InScO3 (space group C2/m), pressurized to 2.5 GPa by DFT-PBEsol => frequency of the lowest Γ-point optical mode (negative values denote imaginary frequencies) 56.37 1/cm, one-third of the trace of the high-frequency dielectric tensor 4.600, mean long-wavelength refractive index 2.145
ordered W0.5Mo0.5S2, isolated sheet by DFT-PBEsol => CBM depth below vacuum 4.04 eV
In3GaSe4 (space group P3m1) by PET-OMat-S+D3(BJ) (machine-learned potential) => volume per atom 28.0 Å^3/atom
PbSb2O6-type NiSb2O6 by WC => net spin moment 0.22 Bohr magnetons per atom
ordered Na1.5Li1.5As (space group P3m1) by RPBE => hole effective mass (harmonic mean over directions) 0.284 mₑ
AlNb3 (space group R-3m) by MACE-MPA-0 (machine-learned potential) => bulk modulus B 176 GPa; vs experiment: AlNb3 (Pm-3n): bulk modulus 177 GPa (powder)
WNb3S7Se (space group P3m1), -0.5% biaxial strain in the (0001) plane by revTPSS (remark: doubtful) => density of states within about 0.4 eV of the Fermi energy 0.525 states/eV per atom
Pt3NiGeSi3 (space group Pm) by DFT-PBEsol => density of states within about 0.2 eV of the Fermi energy 0.283 states/eV per atom
ordered W0.25Mo0.75Te2 (space group Pmm2), +1.6% biaxial strain in (010), no Poisson relaxation by GW (G₀W₀@PBE) (remark: doubtful: the step to a band edge, which was taken from another method's bands, may not hold here) => calculated energy band gap 1.02 eV
chalcopyrite AgInSe2 (space group I-42d), -1% biaxial strain in the (001) plane by DFT (LDA) (remark: without LO-TO splitting) => top zone-centre optical mode 214 1/cm; vs experiment: unstrained AgInSe2 (I-42d): highest zone-centre phonon 219 cm⁻¹ (single crystal, polarised far-infrared reflectivity at room temperature)
ordered Mg0.25Cd0.5Zn0.25O (space group Pm), uniaxial strain ε = +3% along [001] by DFT-PBE => m_e* 0.14 mₑ
NbBi2O6 (space group Pbca), pressurized to 5 GPa by r2SCAN+D3(BJ)-ATM+SOC => density of states within about 0.4 eV of the Fermi energy 0.378 states/eV per atom
YAlInN3 (space group P3m1) by DFT-PBEsol => m_e* 0.43 mₑ
GeSi2N4 (space group Pm), pressurized to 4.5 GPa by GFN1-xTB (tight binding) => hole effective mass (harmonic mean over directions) 2.006 mₑ
24R-SiC (space group R3m), +1.5% biaxial strain in the (0001) plane by DFT-PBEsol => a 3.127 angstrom, unit cell dimension c 60.26 angstrom, mass density 3.131 g/cm³, average nearest-neighbor distance ⟨d_NN⟩ 1.893 angstrom, min. Si–1NN distance 1.892 angstrom, longest Si–neighbour distance in the first coordination sphere 1.910 angstrom; vs experiment: unstrained SiC (27R, R3m): a = 3.08, c = 68 Å; unstrained SiC (hexagonal, P63mc): density 3.21 g/cm³ (293 K)
body-centered cubic Mo by PW91 => bulk modulus B 260 GPa; vs experiment: bulk modulus 260.7 GPa (ultrasonic interferometry)
Si4GeCSn2 (space group Pm) by DFT-PBEsol => frequency of the lowest Γ-point optical mode (negative values denote imaginary frequencies) 49.20 1/cm
VAl3O6 (space group R3) by MACE-MPA-0 (machine-learned potential) => volume per atom 9.2 Å^3/atom
K2VNbO6 (space group P4/mmm) by PET-OMat-S (machine-learned potential) (remark: without LO-TO splitting) => top zone-centre optical mode 731 1/cm
scheelite-type ZrSiO4, (001) biaxial strain, ε = +1% by rigid-ion Morse (force field) => strain-induced change in total energy 3.712 meV atom⁻¹, ⟨σ_∥⟩ (tension positive) 5.880 GPa
YScInN3 (space group P3m1), +1.2% shear deformation between [11-20] and [0001] by DFT-PBE => frequency of the lowest Γ-point optical mode (negative values denote imaginary frequencies) 95.74 1/cm
Ba2PbHfO6 (space group Fm-3m) by MACE-MPA-0 (machine-learned potential) => formation energy from the elements -2.69 eV/atom
TaNbO5 (space group Pmn2_1), (001) biaxial strain, ε = -1.5% by SevenNet-0 (machine-learned potential) => strain-induced change in total energy 4.949 meV atom⁻¹, ⟨σ_∥⟩ (tension positive) -3.782 GPa
NiAuSn8 (space group C222), (001) biaxial strain, ε = +3% by DFT-PBE => volume per atom 26.2 Å^3/atom